Computed values

Rb6Au2ICl3 [#12] / r²SCAN+rVV10 / theoretical bandgap energy 3.31 eV
TaIrS4 [#31] / HSE06 / theoretical bandgap energy 1.01 eV
Ti5Si2As2 [#64] / r²SCAN / theoretical bandgap energy 0.00 eV
LiNpBr5 [#15] / HSE06 / theoretical bandgap energy 2.88 eV
KCoO2 [#129] / HSE06 / theoretical bandgap energy 3.23 eV
InSiSe3 [#162] / GW (G0W0@r²SCAN) / theoretical bandgap energy 1.87 eV
Rb4CaCl6 [#167] / r²SCAN+rVV10 / theoretical bandgap energy 5.66 eV
C12H16O2 [P-1] / HSE06 / theoretical bandgap energy 4.86 eV
K7Ag3O8 [#1] / HSE06 / theoretical bandgap energy 2.71 eV
Sr3Cu2Fe2O5Se2 [I4/mmm] / HSE06 / theoretical bandgap energy 1.97 eV
K2PtIn2O6 [#12] / HSE06 / theoretical bandgap energy 3.78 eV
Y2Ag3ScS6 [#12] / HSE06 / theoretical bandgap energy 2.53 eV
Mg3AuIn [#221] / r²SCAN / theoretical bandgap energy 0.00 eV
Cs2NaYbCl6 [#225] / HSE06 / theoretical bandgap energy 3.69 eV [measured: Cs2NaYbCl6 (Fm-3m): optical gap 4.12 eV (nanostructure, UV-vis absorption)]
BiScS2 [#1] / r²SCAN+rVV10 / theoretical bandgap energy 0.35 eV
RaSr2Te3 [#164] / HSE06 / theoretical bandgap energy 2.40 eV
Rb4KNaBi2 [#187] / HSE06 / theoretical bandgap energy 0.31 eV
NiPdPt2 [#160] / HSE06 / theoretical bandgap energy 0.00 eV
C18H16CdN14O2 [P-1] / HSE06 / theoretical bandgap energy 4.30 eV
Eu3TaAs3O [Pnma] / HSE06 / theoretical bandgap energy 0.55 eV
barium orthoarsenate [#166] / GW (G0W0@r²SCAN) / theoretical bandgap energy 7.33 eV
NiPtO4 [I41md] / HSE06 / theoretical bandgap energy 0.00 eV
YScTeS [#160] / HSE06 / theoretical bandgap energy 0.00 eV
BaCu10P4 [#12] / HSE06 / theoretical bandgap energy 0.00 eV
lanthanum chromium borate [#155] / HSE06 / theoretical bandgap energy 4.70 eV
SrVOF5 [#57] / HSE06 / theoretical bandgap energy 5.13 eV
CsIrO4 [#88] / HSE06 / theoretical bandgap energy 2.30 eV
KLi2Sc3S6 [#12] / HSE06 / theoretical bandgap energy 2.68 eV
Rb2Y2US6 [#12] / r²SCAN+rVV10 / theoretical bandgap energy 0.97 eV
Ba3TiSn2O9 [#164] / HSE06 / theoretical bandgap energy 4.33 eV
K4AgNp3O12 [#229] / r²SCAN+U / theoretical bandgap energy 0.00 eV
Ra2LaIrO6 [#225] / r²SCAN / theoretical bandgap energy 0.00 eV